DFT results

trigonal Pd3S3Se2Te (space group P3m1)
functional: rVV10
compression modulus: 64 GPa

orthorhombic Br3F2NbRb2Se (space group Fmm2)
functional: r2SCAN+D3(BJ)-ATM
me*: 1.92 m_e

TaMo3Au2 (space group Amm2)
functional: PET-OMat-S (machine-learned potential)
compression modulus: 200 GPa

rhombohedral AuRhS2 (space group R-3m)
functional: SevenNet-l3i5 (machine-learned potential)
C44: 11.04 GPa
isotropic Poisson ratio (VRH): 0.409
isotropic aggregate VP: 4.155 km/s
isotropic aggregate VS: 1.632 km/s
Debye characteristic temperature from elastic data: 204.1 K

trigonal Al2GaP2Sb (space group P3m1)
functional: PET-MAD-S 1.6 (machine-learned potential)
enthalpy of formation: -0.49 eV per atom

orthorhombic AgSb2Sn (space group Cmmm)
functional: PBEsol
compression modulus: 66 GPa

hexagonal AuTiZn4 (space group P6/mmm)
functional: SevenNet-0 (machine-learned potential)
Voigt–Reuss–Hill shear modulus: 30.61 GPa
Hill-averaged Young's modulus: 85.00 GPa
C11: 187.4 GPa
C12: 116.5 GPa
C13: 89.64 GPa
C33: 180.6 GPa

La7GaO12 (space group P1)
functional: DSH
calculated Eg: 6.44 eV

tetragonal OSc2Si2Sr2 (space group I4/mmm)
functional: SevenNet-l3i5 (machine-learned potential)
C44: 27.13 GPa
isotropic Poisson ratio (VRH): 0.285
isotropic aggregate VP: 5.137 km/s
isotropic aggregate VS: 2.819 km/s
Debye characteristic temperature from elastic data: 331.8 K

L12 TiPd3 (space group Pm-3m), +3% uniaxial strain along [111]
functional: PBEsol
volume per atom: 14.7 Å3/atom
experiment: unstrained TiPd3 (Pm-3m): volume 13.94 Å³/atom (diffraction)

Ruddlesden-Popper MnO4Sr2
functional: PBEsol
remark: not the ground state
calculated Eg: 0.00 eV

moissanite-6H (silicon carbide), under biaxial strain of +1.6% in the (0001) plane
functional: PET-OMat-S (machine-learned potential)
directionally averaged lattice thermal conductivity κL at room temperature: 248.1 W/(m·K)
κL (⊥ c, 300 K): 276.7 W/(m·K)
c-axis lattice thermal conductivity at room temperature: 190.9 W/(m·K)
isotopically pure lattice thermal conductivity κ_pure at room temperature, averaged over x, y and z: 273.9 W/(m·K)
experiment: unstrained SiC (6H, P63mc): thermal conductivity 4.9 W/(cm K) (300 K), thermal conductivity 490 W/(m K) (single crystal, in the basal plane, 300 K, high purity), thermal conductivity 273 W/(m K) (single crystal, along c, 300 K, semi-insulating)

orthorhombic SSc2Se2 (space group Immm), under biaxial strain of -1.5% in the (001) plane
functional: r2SCAN
maximum first-shell S–neighbour separation r_max: 2.588 Å
(001) out-of-plane strain: 0.994 %

Ti2CoIr3 (space group R-3m)
functional: PBEsol+DMFT
largest lasting magnetic moment of any d shell in the paramagnetic regime: 0.351 μ_B
largest instantaneous d-electron local moment: 1.617 μ_B
quasiparticle mass renormalization: 1.242

trigonal ordered In0.5Al0.5As0.25Sb0.75 (space group P3m1)
functional: B1WC
calculated Eg: 0.45 eV

tetragonal Ag4PdPt4 (space group I4/mmm)
functional: PBEsol
compression modulus: 195 GPa

tetragonal cobalt disilicide (space group I4/mcm), at 4.5 GPa
functional: PET-OMAD-S (machine-learned potential)
lowest zone-centre optic mode frequency (negative when imaginary): 180.8 cm-1

trigonal As2Li3Lu (space group P-3m1)
functional: PET-MAD-S 1.6 (machine-learned potential)
remark: without LO-TO splitting
highest optical phonon frequency at Γ: 448 cm-1

tetragonal Cl4CuSr (space group I4/mcm)
functional: HSE06
remark: not the ground state
lowest zone-centre optic mode frequency (negative when imaginary): 53.51 cm-1

orthorhombic OSrTeZn (space group Cmc2_1)
functional: MACE-MPA-0+D3(BJ) (machine-learned potential)
compression modulus: 51 GPa

tetragonal Br4Pd (space group I4_1md)
functional: rev-vdW-DF2
calculated Eg: 0.00 eV

hexagonal CuGeZr (space group P6_3/mmc)
functional: PBEsol
volume per atom: 16.0 Å3/atom

Na3TeO3F3 (space group R3)
functional: PBEsol
compression modulus: 44 GPa

ZrSnPtSe6 (space group Cm)
functional: r2SCAN+D3(BJ)
ρ: 6.690 g/cm3
mean distance to the closest neighbouring atom: 2.587 Å
lattice parameter a: 18.94 Å
lattice constant b: 3.776 Å
lattice constant c: 6.100 Å
lattice angle β of the conventional cell: 90.55 degrees

monoclinic ordered Ta0.5Nb0.5PtAu4 (space group C2/m), fixed TaNbPt2Pd8 cell
functional: r2SCAN
remark: without LO-TO splitting
highest optical phonon frequency at Γ: 241 cm-1

tetragonal Cl2FRb (space group P4/mmm), uniaxial strain ε = -0.5% along [100]
functional: vdW-DF-C09
lowest zone-centre optic mode frequency (negative when imaginary): 52.91 cm-1

orthorhombic AlGaNP (space group Pmc2_1), at 6 GPa
functional: MS0
volume per atom: 14.4 Å3/atom

WRh5Al4 (space group P4/mmm)
functional: r2SCAN
ρ: 9.955 g/cm3
mean distance to the closest neighbouring atom: 2.574 Å
lattice parameter a: 2.909 Å
lattice constant c: 15.89 Å
average nearest-neighbor distance at the 8-coordinate Rh site: 2.601 Å

tetragonal CuIn3Sb2Te2 (space group P-4m2), uniaxial strain ε = -1% along [100]
functional: r2SCAN
lattice constant c: 12.76 Å
ρ: 5.767 g/cm3
mean distance to the closest neighbouring atom: 2.736 Å
d_min(Cu–first shell): 2.608 Å
maximum first-shell Cu–neighbour separation r_max: 2.616 Å
average lateral strain: 0.284 %

rhombohedral AsMg2Ni3 (space group R-3m)
functional: SevenNet-0 (machine-learned potential)
enthalpy of formation: -0.40 eV per atom

rhombohedral ordered Lu2Si0.5Ge1.5O7 (space group R-3m)
functional: MACE-MPA-0 (machine-learned potential)
compression modulus: 207 GPa

tetragonal MnNb4 (space group I4/m)
functional: PBEsol
remark: without LO-TO splitting
highest optical phonon frequency at Γ: 258 cm-1